{"compound": "cubic Bi12SnO20", "space_group": "No. 197", "method": "hybrid DFT (HSE06)", "calculated lowest direct bandgap [eV]": 4.04, "calculated band gap including spin-orbit coupling [eV]": 3.32, "ρ_calc [g cm⁻³]": 9.00, "decomposition energy ΔEd (compound minus competing phases) [meV atom⁻¹]": 23, "lab value": "band gap 2.86 eV (powder, 295 K, diffuse reflectance)"}
{"compound": "trigonal BaSr2O3", "space_group": "No. 164", "method": "hybrid DFT (HSE06)", "calculated lowest direct bandgap [eV]": 4.13}
{"compound": "monoclinic AsSe2", "space_group": "No. 5", "method": "hybrid DFT (HSE06)", "calculated lowest direct bandgap [eV]": 2.04}
{"compound": "ScO2", "space_group": "C2/m", "method": "hybrid DFT (HSE06)", "calculated lowest direct bandgap [eV]": 5.53}
{"compound": "orthorhombic La2Ti2O7", "space_group": "No. 36", "method": "hybrid DFT (HSE06)", "calculated lowest direct bandgap [eV]": 4.54, "lab value": "La2Ti2O7 (monoclinic perovskite, P21): band gap 3.8 eV"}
{"compound": "brannerite-type ZnV2O6", "space_group": "No. 12", "method": "hybrid DFT (HSE06)", "calculated lowest direct bandgap [eV]": 3.72, "lab value": "smallest direct gap 2.6 eV (powder, diffuse reflectance)"}
{"compound": "delafossite SmCuO2", "method": "hybrid DFT (HSE06)", "remark": "4f levels left out", "calculated lowest direct bandgap [eV]": 3.89}
{"compound": "LiHf2N3", "space_group": "Cmcm", "method": "hybrid DFT (HSE06)", "calculated lowest direct bandgap [eV]": 1.54, "calculated band gap including spin-orbit coupling [eV]": 1.52}
{"compound": "monoclinic ZrNF", "space_group": "No. 14", "method": "hybrid DFT (HSE06)", "calculated lowest direct bandgap [eV]": 3.75, "calculated band gap including spin-orbit coupling [eV]": 3.29, "ρ_calc [g cm⁻³]": 5.45, "decomposition energy ΔEd (compound minus competing phases) [meV atom⁻¹]": -95}
{"compound": "orthorhombic NaCa2GeO4F", "space_group": "No. 62", "method": "hybrid DFT (HSE06)", "calculated lowest direct bandgap [eV]": 5.76, "ρ_calc [g cm⁻³]": 3.44, "decomposition energy ΔEd (compound minus competing phases) [meV atom⁻¹]": 8}
{"compound": "trigonal BaCa2I6", "space_group": "No. 162", "method": "DFT (r2SCAN)", "calculated lowest direct bandgap [eV]": 4.37}
{"compound": "rhombohedral Mg4TeSe3", "space_group": "No. 160", "method": "hybrid DFT (HSE06)", "calculated lowest direct bandgap [eV]": 2.46, "calculated band gap including spin-orbit coupling [eV]": 2.16}
{"compound": "monoclinic SiAs4Se8", "space_group": "No. 5", "method": "HSE06+D3", "calculated lowest direct bandgap [eV]": 1.65, "calculated band gap including spin-orbit coupling [eV]": 1.62, "ρ_calc [g cm⁻³]": 4.69, "decomposition energy ΔEd (compound minus competing phases) [meV atom⁻¹]": 69}
{"compound": "tetragonal Mn4Si7", "space_group": "No. 116", "method": "DFT (r2SCAN)", "calculated lowest direct bandgap [eV]": 1.07, "lab value": "Mn4Si7 (P-4c2): smallest direct gap 0.9 eV (film, optical absorption)"}
{"compound": "triclinic Y6Bi17NiO36", "space_group": "No. 1", "method": "hybrid DFT (HSE06)", "calculated lowest direct bandgap [eV]": 1.83}
{"compound": "monoclinic Ag2Nb4O11", "space_group": "No. 9", "method": "hybrid DFT (HSE06)", "calculated lowest direct bandgap [eV]": 3.65, "lab value": "Ag2Nb4O11 (R3c): smallest direct gap 3.3 eV (powder, UV-visible diffuse reflectance)"}
{"compound": "orthorhombic ErWB4", "space_group": "No. 55", "method": "hybrid DFT (HSE06)", "remark": "4f levels left out", "calculated lowest direct bandgap [eV]": 0.56, "calculated band gap including spin-orbit coupling [eV]": 0.44}
{"compound": "orthorhombic GeSe", "method": "hybrid DFT (HSE06)", "calculated lowest direct bandgap [eV]": 1.38, "calculated band gap including spin-orbit coupling [eV]": 1.08, "lab value": "smallest direct gap 1.21 eV (orthorhombic layered, 300 K, photoreflectance), band gap 1.2 eV (optical)"}
{"compound": "trigonal Ba3CeCr2O9", "space_group": "No. 164", "method": "hybrid DFT (HSE06)", "calculated lowest direct bandgap [eV]": 2.30}
{"compound": "rhombohedral Cs6OBr4", "space_group": "No. 167", "method": "hybrid DFT (HSE06)", "calculated lowest direct bandgap [eV]": 3.05}
{"compound": "delafossite CuFeO2", "method": "hybrid DFT (HSE06)", "calculated lowest direct bandgap [eV]": 1.62, "ρ_calc [g cm⁻³]": 5.49, "decomposition energy ΔEd (compound minus competing phases) [meV atom⁻¹]": 6, "lab value": "density 5.52 g/cm³ (delafossite, synthetic)"}
{"compound": "monoclinic Al2Te5", "space_group": "No. 12", "method": "hybrid DFT (HSE06)", "calculated lowest direct bandgap [eV]": 1.85, "calculated band gap including spin-orbit coupling [eV]": 1.39}
{"compound": "rhombohedral Ba4IrO6", "space_group": "No. 167", "method": "hybrid DFT (HSE06)", "calculated lowest direct bandgap [eV]": 1.56, "calculated band gap including spin-orbit coupling [eV]": 1.47}
{"compound": "orthorhombic CsTbMgTe3", "space_group": "No. 63", "method": "hybrid DFT (HSE06)", "remark": "4f levels left out", "calculated lowest direct bandgap [eV]": 2.47, "calculated band gap including spin-orbit coupling [eV]": 2.09}